Simulation summary

[MACE-MPA-0 (machine-learned potential)] Al8As3Sb5 (R3m): bulk modulus B0 = 58 GPa
[PET-OMat-S (machine-learned potential)] tetragonal Cu2CoPbSe4 (I-42m): bulk modulus B0 = 55 GPa
[CHGNet 0.3.0 (machine-learned potential)] spinel CdAl2O4, at a pressure of 4 GPa: bulk modulus B0 = 200 GPa
[MACE-MPA-0 (machine-learned potential)] orthorhombic MnFeNi4 (Pmmm): bulk modulus B0 = 160 GPa
[MACE-MPA-0 (machine-learned potential)] Y3NiCd2 (P-3m1): bulk modulus B0 = 62 GPa
[PET-OMat-S (machine-learned potential)] tetragonal Ni4AuAl3 (P4/mmm): bulk modulus B0 = 162 GPa
[DFT-PBEsol] double perovskite Ba2MgWO6: bulk modulus B0 = 136 GPa; vs measured: bulk modulus = 137 GPa (powder, high-pressure equation of state)
[rVV10] PdTeSe (P-3m1): bulk modulus B0 = 61 GPa
[DFT-PBEsol] cubic CoPO (P213): bulk modulus B0 = 194 GPa
[DFT-PBEsol] orthorhombic CaTl2Bi2 (Cmcm): bulk modulus B0 = 36 GPa
[DFT-r2SCAN] tetragonal K2NiH4 (I4/mmm): bulk modulus B0 = 18 GPa
[PET-OMat-S (machine-learned potential)] rhombohedral IrPtNi2Al4 (R-3m): bulk modulus B0 = 178 GPa
[DFT-r2SCAN] tetragonal Ru2PtNiAl4 (P4mm), in the Ru2CoNiAl4 lattice: bulk modulus B0 = 257 GPa
[SevenNet-0 (machine-learned potential)] rhombohedral GaIn3AlN5 (R3m): bulk modulus B0 = 139 GPa
[DFT-PBEsol] rhombohedral Al7As4Sb3 (R3): bulk modulus B0 = 63 GPa
[DFT-PBEsol] Sc4As3P (Pm-3m): bulk modulus B0 = 95 GPa
[DFT-r2SCAN] tetragonal NbOF2 (P4/mmm): bulk modulus B0 = 144 GPa
[MACE-MPA-0 (machine-learned potential)] B2 NiHf (Pm-3m): bulk modulus B0 = 139 GPa
[SevenNet-l3i5 (machine-learned potential)] rhombohedral Sc2NO (R-3m): bulk modulus B0 = 172 GPa
[DFT-HSE06] rhombohedral CaSnCl6 (R-3), in the CaTiCl6 lattice: bulk modulus B0 = 24 GPa
[SevenNet-0 (machine-learned potential)] cubic SnTiH6 (Fm-3m): bulk modulus B0 = 50 GPa
[MACE-MPA-0 (machine-learned potential)] trigonal In2B6N5P3 (P3m1): bulk modulus B0 = 204 GPa
[SevenNet-l3i5 (machine-learned potential)] rhombohedral HfTa2SiC3 (R3m): bulk modulus B0 = 211 GPa
[vdW-DF-C09] cubic IrSn2 (Fm-3m): bulk modulus B0 = 131 GPa